Simulation summary

Formula; Space group; System; Functional; Remark; Result; experiment
CsRb2RhO4; I-4m2; -3% uniaxial strain along [001]; HSE06; -; theoretical bandgap 1.3 eV; -
Na₂Li₂HfS₂O₂; C2/m; -; r2SCAN; -; enthalpy of formation -2.1 eV/atom; -
gamma-TaNO; -; (100) plane strained biaxially by +0.8%; HSE06; -; "theoretical lowest direct band-gap energy E_dir 3.604 eV; energy difference ΔE with respect to the unstrained lattice 1.909 meV per atom; average in-plane stress (σ_xx + σ_yy)/2 (tensile > 0) 3.048 GPa"; unstrained TaNO (C2/m): smallest direct gap = 2.59 eV (powder, optical)
Cs₂LiLuI₆; I4/mmm; -; r2SCAN; -; cell volume per atom 42 Å3/atom; -
FePd₇; Fm3̄m; -; PBEsol; -; "C44 99.45 GPa; largest local magnetic moment (spin contribution) 3.298 Bohr magnetons; magnetocrystalline anisotropy energy (MAE, easy axis positive) 0.000 meV per atom; magnetocrystalline anisotropy energy per unit volume (positive values favor an easy axis) 0.000 MJ/m³; orbital moment of the most magnetic element 0.077 Bohr magnetons; ν_H 0.345"; -
Y₂WO₆; C2/m; -; HSE06; -; theoretical lowest direct band-gap energy E_dir 3.476 eV; -
AgCu; P4/mmm; -; EAM (force field); doubtful: it relaxed to a cell whose proportions differ from the given one's by over 8%; "C44 57.58 GPa; ν_H 0.349; speed of sound (longitudinal, polycrystalline) 4.527 km/s; polycrystalline transverse sound velocity 2.178 km/s; θ_D^el 298.1 K"; -
beta-quartz GeO₂; -; -; rigid-ion Morse (force field); -; cell volume per atom 17 Å3/atom; GeO2 (P42/mnm): volume = 9.23 Å³/atom (diffraction)
HfZr₂CoNi₂Al₃; Amm2; (001) plane strained biaxially by +1%; HSE06; -; theoretical bandgap 0.0 eV; -
BaSrHf₂O₆; P4/mmm; -; PBEsol; -; cell volume per atom 14 Å3/atom; -
stannite Cu₂ZnSnS₄; -; under uniaxial strain of +2.25% in the [110] direction, other dimensions fixed; r2SCAN; -; theoretical bandgap 0.3 eV; -
NiGe₃S₂Te₂; R3̄m; -; r2SCAN; -; "ρ 6.038 g cm⁻³; average distance from each atom to its closest neighbor 2.694 Å; a-axis lattice constant 3.886 Å; cell parameter along the c axis 37.59 Å; average nearest-neighbor distance at the 6-coordinate Ni site 2.524 Å"; -